{"compound": "orthorhombic Fe4Co2Al3Si3", "space_group": "Imm2, orthorhombic", "method": "MACE-MPA-0 (machine-learned potential)", "volume [Å³/atom]": 10.8}
{"compound": "rhombohedral Sr2PdCu", "space_group": "R3m, rhombohedral", "method": "r²SCAN", "volume [Å³/atom]": 32.3}
{"compound": "AlB2-type ZrB2", "system": "+1% biaxial strain parallel to (10-10)", "method": "r²SCAN", "volume [Å³/atom]": 10.5, "experiment": "unstrained ZrB2 (P6/mmm): volume = 10.18 Å³/atom (diffraction)"}
{"compound": "hexagonal Zr3Ti3Ga2P", "space_group": "P-62m, hexagonal", "method": "PET-OMat-S (machine-learned potential)", "volume [Å³/atom]": 17.9}
{"compound": "γ-InSe", "space_group": "R3m", "system": "-1% uniaxial strain along [1-100]", "method": "rVV10", "volume [Å³/atom]": 30.5}
{"compound": "CsTlZrF6", "space_group": "P312", "method": "vdW-DF3-opt2", "volume [Å³/atom]": 22.8}
{"compound": "tetragonal Sr3Sc2O5S", "space_group": "P4/mmm, tetragonal", "system": "+2.25% biaxial strain parallel to (001)", "method": "r2SCAN+D3(BJ)", "volume [Å³/atom]": 16.4}
{"compound": "trigonal HfSn2O6", "space_group": "P-31m, trigonal", "method": "HSE", "volume [Å³/atom]": 12.1}
{"compound": "orthorhombic ordered Ba0.25Sr0.5Ca0.25Se", "space_group": "Cmmm, orthorhombic", "method": "PBEsol0+SOC", "volume [Å³/atom]": 30.0}
{"compound": "HfVGa", "space_group": "P4/nmm", "method": "WC", "volume [Å³/atom]": 16.5}
{"compound": "Au5Cu", "space_group": "P4/mmm", "method": "HSE", "volume [Å³/atom]": 16.7}
{"compound": "orthorhombic Pt5Cu", "space_group": "Amm2, orthorhombic", "method": "r²SCAN", "volume [Å³/atom]": 14.8}
{"compound": "tetragonal Sc4AuCu3", "space_group": "P4/mmm, tetragonal", "method": "GGA-PBEsol", "volume [Å³/atom]": 17.2}
{"compound": "monoclinic ordered AgGaS0.5Se1.5", "space_group": "C2, monoclinic", "method": "SG4", "volume [Å³/atom]": 23.0}
{"compound": "tetragonal ordered CuIn0.5Ga0.5S2", "space_group": "I-4, tetragonal", "method": "PET-OMAD-S (machine-learned potential)", "volume [Å³/atom]": 19.5}
{"compound": "tetragonal ordered Ta4CoSi0.5Ge0.5", "space_group": "P422, tetragonal", "method": "r²SCAN", "volume [Å³/atom]": 15.9}
{"compound": "rhombohedral Ti2SnC", "space_group": "R3m, rhombohedral", "method": "GGA-PBEsol", "volume [Å³/atom]": 14.6}
{"compound": "trigonal SiP", "space_group": "P-3m1, trigonal", "method": "r2SCAN+rVV10", "volume [Å³/atom]": 20.7, "experiment": "SiP (Cmc21): volume = 20.64 Å³/atom (293 K, diffraction)"}
{"compound": "rhombohedral KN3", "space_group": "R-3m, rhombohedral", "method": "PET-OMat-S (machine-learned potential)", "volume [Å³/atom]": 21.3, "experiment": "KN3 (I4/mcm): volume = 16.62 Å³/atom (diffraction)"}
{"compound": "LaHI2", "space_group": "R3m", "method": "PET-MAD-S 1.6+D3(BJ) (machine-learned potential)", "volume [Å³/atom]": 30.0}
{"compound": "trigonal SnGe2", "space_group": "P-3m1, trigonal", "system": "+0.5% biaxial strain parallel to (0001)", "method": "r2SCAN+SOC", "volume [Å³/atom]": 27.0}
{"compound": "monoclinic BiSbSe3", "space_group": "P2/m, monoclinic", "method": "r2SCAN+D3(BJ)", "volume [Å³/atom]": 28.1}
{"compound": "orthorhombic LaAu", "space_group": "Cmcm, orthorhombic", "method": "vdW-DF", "volume [Å³/atom]": 28.7}
{"compound": "B1 TaC", "method": "HSE", "volume [Å³/atom]": 11.0, "experiment": "volume = 11.04 Å³/atom (diffraction)"}
{"compound": "Sn5C", "space_group": "P3m1", "method": "MS-PBEl", "volume [Å³/atom]": 28.9}
{"compound": "Sn5Si2C", "space_group": "Cmm2", "method": "HSEsol", "volume [Å³/atom]": 24.6}
{"compound": "monoclinic Ti2HgCl4", "space_group": "C2/m, monoclinic", "method": "rVV10", "volume [Å³/atom]": 24.9}
{"compound": "RbLi2BiBrCl5", "space_group": "P1", "method": "r²SCAN", "volume [Å³/atom]": 30.8}
{"compound": "tetragonal Cs2PbCl2Br2", "space_group": "I4/mmm, tetragonal", "method": "LDA", "volume [Å³/atom]": 36.8}
{"compound": "Cu2HgSnS4", "space_group": "I-42m", "system": "-1.6% uniaxial strain along [100]", "method": "GGA-PBEsol", "volume [Å³/atom]": 20.8}
{"compound": "Hf3TiCN3", "space_group": "Pm-3m", "method": "HSE", "volume [Å³/atom]": 11.3}
{"compound": "tetragonal ordered Y2Si0.5Ge0.5S", "space_group": "I-4m2, tetragonal", "method": "GGA-PBEsol", "volume [Å³/atom]": 22.4}